Calculations on hexagonal RbS8W4 (P-6m2, hexagonal) with r2SCAN+rVV10 yield a max. plasma freq. of 2.23 eV and a ratio of the largest to the intermediate principal plasma frequency of 1.0.

With HSE06, we obtain for SrCl2 (P4/nmm) a theoretical min. direct gap of 6.05 eV, a ρ of 3.22 g cm⁻³ and an energy above the convex hull of competing phases of 83 meV/atom. As measured, SrCl2 (Fm-3m) has a band gap of 7.5 eV (Cl K and L2). As measured, SrCl2 (fluorite, Fm-3m) has a density of 3.052 g/cm³ (300 K, X-ray).

With r²SCAN, we obtain for trigonal I2Sn2Te (P-3m1, trigonal) an E_form of -0.4 eV atom⁻¹.

Calculations on rhombohedral CaCl3K (R3m, rhombohedral) with HSE06 yield an E_form of -2.4 eV atom⁻¹. In the lab, CaCl3K (orthorhombic, Pnma) shows a formation enthalpy of -1244.3 kJ/mol (298 K).

Calculations on demicheleite-(Cl) (BiSCl) (Pnma) (temperature: 300, bands: hse06, carriers: electrons, doping: 19) with strained cells' levels (r2SCAN, without spin-orbit coupling) yield a CBM deformation potential E_def of 1.9 eV.

Calculations on rhombohedral Au3Pd5Th6 (R3, rhombohedral) with PBE yield an E_form of -0.8 eV atom⁻¹.

Calculations on BaRhPdPt3 (P-6m2) with r2SCAN, for the best-conducting or the mean polarisation (remark: above a zero of ε1 at 7.38 eV that is too damped to count) yield an Epl of the lowest plasmon mode (best-conducting or average polarization) of 22.73 eV.

With r²SCAN, we obtain for trigonal AlHLaSi (P3m1, trigonal) a net spin moment of 0.0 μB per atom.

With r2SCAN+rVV10, we obtain for monoclinic Cl3Zr (C2/m, monoclinic) a ρ of 3.22 g cm⁻³, an energy above the convex hull of competing phases of 3 meV/atom and a cohesive energy (E_coh) of 4.59 eV atom⁻¹. In the lab, Cl3Zr (hexagonal) shows a density of 3 g/cm³.

With r2SCAN+rVV10, we obtain for trigonal NaPd2S3 (P-3m1, trigonal) a theoretical min. direct gap of 0.97 eV.

With r²SCAN, we obtain for cubic BIrTh (P213, cubic) a ρ of 13.58 g cm⁻³, an energy above the convex hull of competing phases of 229 meV/atom, a cohesive energy (E_coh) of 7.11 eV atom⁻¹ and a density of states at the Fermi level of 0.58 per eV per atom.

With r2SCAN+rVV10, we obtain for cubic Cl6Cs2S (Fm-3m, cubic) an atomic volume of 29 A^3/atom.